Simulation summary

[PBEsol+SOC] Ti2CuAl3 intermetallic [R-3m], biaxially strained by +2.25% in the (11-20) plane: N(E) within ~0.2 eV of E_F = 0.956 states/eV per atom, maximum spin magnetic moment on a single atom = 0.229 μ_B, largest absolute orbital contribution to an atom's magnetic moment = 0.003 μ_B
[r2SCAN] Y4NS3 [I4/mmm]: cell volume per atom = 20 Å^3/atom
[r²SCAN+rVV10] Ba2LiAuAs2 [P-6m2]: N(E) within ~0.2 eV of E_F = 0.024 states/eV per atom
[r2SCAN] CaAuZn2Pb intermetallic [I4mm]: wavenumber of the lowest-lying optical phonon at the Brillouin zone centre (negative if imaginary) = 42.79 cm^-1
[HSE06] TiIrPtAu [Pmmm]: cell volume per atom = 15 Å^3/atom
[HSE06+D3(BJ)] gamma-indium(II) selenide [R3m], ε = -2.4% along [11-20], all other strain components zero: calculated VBM–CBM gap = 1.3 eV [experiment: unstrained InSe (γ, R3m): band gap 1.25 eV (single crystal, 298 K, PL peak energy, exfoliated multilayer flake about 20 nm thick, photoluminescence)]
[rVV10] Zr2SiAsTe2 [P-4m2]: calculated VBM–CBM gap = 0.0 eV
[r2SCAN] yttrium scandium tungsten oxide YSc5WO12 [P1], biaxially strained by +2% in the (001) plane, cell otherwise fixed: static k value = 36
[HSE06] Ir5Au intermetallic [P4/mmm]: cell volume per atom = 15 Å^3/atom
[PET-OMat-S (machine-learned potential)] HfSiO4 [I41/amd]: average κ_L at 300 K = 17.34 W/m·K, lattice thermal conductivity κ_⊥ (normal to c) at 300 K = 16.08 W/m·K, lattice thermal conductivity in the c direction at 300 K = 19.86 W/m·K, mean phonon thermal conductivity κ_ph at 300 K, excluding phonon-isotope scattering = 17.46 W/m·K [experiment: thermal conductivity 11 W/(m K) (polycrystal, 295 K)]
[HSE06+D3] YPSe4 [P-1]: distance from phosphorus to the furthest atom in its first coordination sphere = 2.217 Å
[HISS] iron ruthenium rhodium germanide FeRuRhGe [F-43m]: N(E) within ~0.2 eV of E_F = 0.186 states/eV per atom, spin polarization P close to the Fermi level = 96.78 %, maximum spin magnetic moment on a single atom = 3.634 μ_B
[evGW0@PBEsol] sodium lead cadmium chloride Na2PbCdCl6 [R3]: calculated VBM–CBM gap = 5.6 eV
[HSE06+D3] Sn3S2Se4 [P-3m1], biaxially strained by +1.5% in the (0001) plane (remark: without LO-TO splitting): ω_max(Γ) = 325 cm^-1
[PBEsol] Zn3HgS2Se2 [R3m]: cell volume per atom = 22 Å^3/atom
[PBEsol] tantalum molybdenum carbide TaMoC2 [R3m]: cell volume per atom = 11 Å^3/atom